compound, space group, system, experiment, method, average volume per atom [Å³/atom]
Mo3Re7, P3m1, at 2.5 GPa, -, PBEsol, 15
BaSrTi2O6, Cm, -, -, WC, 12
antifluorite Mg2Si, -, -, volume = 21.34 Å³/atom (diffraction), r²SCAN, 21
delafossite AgCrO2, R-3m, -, volume = 11.90 Å³/atom (diffraction), rSCAN, 12